With PBEsol, we obtain for CrCu5 (space group P4/mmm) (remark: not the ground state; doubtful) a cell volume per atom of 11.3 Å3/atom.

With r2SCAN, we obtain for Y2CuZnBi2O2 (space group P-4m2) a ΔHf of -1.75 eV atom⁻¹.

With r2SCAN, we obtain for gahnite (zinc aluminate) (-2.25% strain applied along the [111] axis) a cell volume per atom of 9.3 Å3/atom. In experiments on unstrained ZnAl2O4 (Fd-3m), the volume is 9.44 Å³/atom (diffraction).

With HSE12s, we obtain for ordered In0.5Ga0.25Al0.25N (space group P-42m) (-1% biaxial strain parallel to (001)) a computed band-gap energy of 2.04 eV.

With SOGGA11-X, we obtain for silver tetrachloroaurate (AgAuCl4) (space group C2/c) (-1% biaxial strain parallel to (001)) a computed minimum direct band gap of 3.776 eV.

With revTPSS, we obtain for Nb3V2Ge (space group Cmmm) (remark: doubtful: it includes the strain energy of another functional's geometry) a V5Ge–Nb5Ge mixing energy (Cmmm endmembers as reference) of 45.03 meV/atom.

Calculations on V2TaMoSi4 (space group Pmm2) with PBEsol yield a softest optical mode frequency at q = 0 (negative if unstable) of 95.47 cm^-1, an electron-phonon mass enhancement parameter λ of 0.487 and an electronic mean free path at T = 300 K of 4.434 nm.

Calculations on MgHg5Se4Te2 (space group P3m1) (+1% biaxial strain in the (0001) plane) with PET-MAD-S 1.6 (machine-learned potential) yield a cell volume per atom of 31.5 Å3/atom.